rocksalt PbSe (Fm-3m) was studied in WC, where its volume equals 28.4 Å³ per atom. When it is measured, the volume is 28.45 Å³/atom (120 K, diffraction).
NbN (Fm-3m) (on the lattice of HfN) was studied in PBE, where its bulk modulus equals 216 GPa. As measured, unstrained NbN (Fm-3m) has a bulk modulus of 348 GPa.
PtTaRu2 (Fm-3m) was studied in PBEsol, where its theoretical band gap equals 0.00 eV.
Sr2HfZrO6 (strontium hafnium zirconium oxide) (P4/mmm) was studied in MACE-MPA-0 (machine-learned potential), where its formation energy equals -3.44 eV per atom.
LaTaO4 (C2/c) (on the lattice of YTaO4) was studied in PET-OMAD-S (machine-learned potential), where its bulk modulus equals 175 GPa.
SnSi5 (Imm2) was studied in RPBE, where its theoretical band gap equals 0.38 eV.
SSeZn2 (P3m1) (-1.5% uniaxial strain along [11-20]) was studied in Stillinger-Weber (force field), where its volume equals 21.3 Å³ per atom.
NbV3O8 (niobium vanadium oxide) (Cmmm) was studied in PET-OMat-S (machine-learned potential), where its lowest optical phonon at the zone centre (negative if imaginary) equals -84.93 cm⁻¹.
A sheet of NiSBr (on the lattice of CrSBr) was studied in LDA, where its density of states within about 0.2 eV of the Fermi level equals 0.619 states/eV per atom.
Pb2SSe (Amm2) was studied in rev-vdW-DF2, where its volume equals 27.4 Å³ per atom.
Within PBE+D3(BJ), WMoS2Se2 (Pm) (+1.5% biaxial strain in the (001) plane) is found to have a lattice constant a of 5.651 Å, a lattice constant b of 3.265 Å, a lattice constant c of 12.47 Å, a density of 7.329 g/cm³, a mean distance to the nearest neighbour of 2.455 Å and a shortest distance from Mo to its first shell of neighbours of 2.405 Å.
the Ru-Co-Ni compound RuCo4Ni2 (Cm) (+0.8% biaxial strain in the (010) plane) was studied in LDA, where its net magnetic moment equals 0.95 μB per atom.
Ag2Ni3Sn2 (C2/m) (-1.5% uniaxial strain along [010]) was studied in PET-OMat-S (machine-learned potential), where its energy relative to the unstrained cell equals 0.826 meV/atom and its uniaxial stress, positive in tension equals -1.005 GPa.
NiPd (R-3m) was studied in PBEsol, where its density of states within about 0.2 eV of the Fermi level equals 1.582 states/eV per atom, its mean Fermi velocity equals 2.963 10⁵ m/s and its largest spin moment on one atom equals 0.836 μB.
GeNi3PtSi3 (Pm) (at 3 GPa) was studied in PBE, where its density of states within about 0.2 eV of the Fermi level equals 0.297 states/eV per atom.
Within PBE, Au (Fm-3m) is found to have an elastic constant C44 of 26.38 GPa. In the lab, it shows a C44 of 42 GPa (fcc, 298 K).
C (R-3m) was studied in GFN1-xTB (tight binding) (remark: without LO-TO splitting), where its highest zone-center phonon frequency equals 1502 cm⁻¹. Experimentally, C (diamond, Fd-3m) has a highest zone-centre phonon of 1332 cm⁻¹ (single crystal, T2g, Raman).
Within r²SCAN+D3(BJ), Al2In2N3Sb (P3m1) is found to have a density of states within about 0.2 eV of the Fermi level of 0.123 states/eV per atom.
2H-S2Sn (P-3m1) (+0.8% biaxial strain in the (0001) plane) was studied in PBE+D3(BJ), where its hole mass (harmonic mean over directions) equals 0.477 m_e, its energy relative to the unstrained cell equals 1.284 meV/atom and its mean in-plane stress, positive in tension equals 1.129 GPa.
Within SCAN, HgZn2S3 (mercury zinc sulfide) (P3m1) (remark: doubtful: it includes the strain energy of another functional's geometry) is found to have a formation energy of -0.66 eV per atom.
the Ir-Co compound IrCo3 (Pm-3m) (on the lattice of TaCo3) was studied in AM05, where its theoretical band gap equals 0.00 eV.
the V-Zr compound VZr (Pm-3m) was studied in PBEsol, where its largest spin moment on one atom equals 1.640 μB.
Within PBE, CFKO3Sr (P-6m2) is found to have a static dielectric constant of 12.1.
Within PBEsol, AlNbO4 (aluminum niobium oxide) (Imm2) (+1% biaxial strain in the (001) plane) (remark: doubtful) is found to have a mean electron effective mass of 1.43 electron masses.
Within WC, Sn3GeSi2N8 (Imm2) (remark: doubtful: it includes the strain energy of another functional's geometry) is found to have a formation energy of -0.36 eV per atom.
Within PBEsol, half-Heusler NiMnSb (F-43m) (+2.4% uniaxial strain along [001], other dimensions held) is found to have a density of states within about 0.2 eV of the Fermi level of 0.248 states/eV per atom, a mean Fermi velocity of 7.964 10⁵ m/s, a spin polarisation near the Fermi level of 95.93 %, a largest spin moment on one atom of 3.549 μB, an energy relative to the unstrained cell of 5.134 meV/atom and a uniaxial stress, positive in tension of 4.255 GPa. In experiments on unstrained NiMnSb (F-43m), the ordered moment is 3.85 μB (for Mn, XMCD sum rules).
Within PBEsol, CS2Ta3 (Amm2) is found to have a formation energy of -0.43 eV per atom.
TiNbAlC (P-6m2) (-0.8% biaxial strain in the (0001) plane) was studied in LDA, where its volume equals 13.5 Å³ per atom.
Within HSE06@PBE, YLuAl2O6 (yttrium lutetium aluminum oxide) (Pmma) is found to have a theoretical band gap of 6.35 eV.
Within PBE, ClCuMgP (Pmm2) (at 3 GPa) is found to have a volume of 20.9 Å³ per atom.
A two-dimensional crystal of MoS2 (molybdenum sulfide) was studied in HSE06, where its electron affinity equals 3.98 eV.
vacancy-ordered double perovskite Cl6Cs2Te was studied in r2SCAN (remark: without LO-TO splitting), where its highest zone-center phonon frequency equals 280 cm⁻¹. Experiment gives it a highest zone-centre phonon of 289 cm⁻¹ (single crystal, Raman).